Formula & Symmetry & System & Method & Result & experimental value \\
\hline
monoclinic Li2ZnTiO4 & P2_1 & - & DFT (PBEsol) & formation enthalpy -2.4 eV per atom & - \\
tetragonal K2Mn2O3 & P4_2/nnm & - & DFT (PBE) & formation enthalpy -1.3 eV per atom & - \\
hexagonal LiGaGe & P6_3mc & - & DFT (r2SCAN) & B0 61 GPa & - \\
hexagonal Ta3Os3BeSi2 & P-62m & - & DFT (r2SCAN) & crystal density 15.57 g/cm^3; energy of cohesion 7.33 eV per atom; density of states at the Fermi level 0.323 per eV per atom & - \\
tetragonal YB4 & P4/mbm & compare: elements & DFT (LDA) & LDA equilibrium volume 9.71 Å^3/atom; energy of formation ΔEf (DFT-LDA) -0.639 eV per atom & volume 10.16 Å³/atom (diffraction), formation enthalpy -261.7 kJ/mol, or -0.5425 eV/atom (UB4 type, 298 K, reaction calorimetry with Pt) \\
trigonal ordered HfSe0.5S1.5 & P-3m1 & - & rev-vdW-DF2 & formation enthalpy -1.6 eV per atom & - \\
Mn3Fe & P63/mmc & - & DFT (PBE) & volume per atom 11 Å^3/atom & - \\
orthorhombic FeO(OH) & Pna2_1 & - & a study of an altermagnet's splitting in HSE06 (with r2SCAN's k-mesh correction) & HSE06-calculated average altermagnetic (AM) splitting of opposite-spin bands 0.088 eV & - \\
tetragonal BaPd2GeP & P4/nmm & - & DFT (r2SCAN) & volume per atom 22 Å^3/atom & - \\
NiMnTeO6 & P-421m & - & r2SCAN+U & maximum local magnetic moment 2.85 Bohr magnetons; saturation magnetization 0.62 T; magnitude of the spin polarization at the Fermi level 100 %; energy advantage of parallel spin alignment over the best alternative arrangement 5 meV per magnetic atom & - \\
rhombohedral SnCl2 & R-3 & - & r2SCAN+rVV10 & volume per atom 31 Å^3/atom & SnCl2 (Pnma): volume 26.49 Å³/atom (diffraction) \\
cubic TaIrSi & F-43m & - & r2SCAN+rVV10 & formation enthalpy -0.8 eV per atom & - \\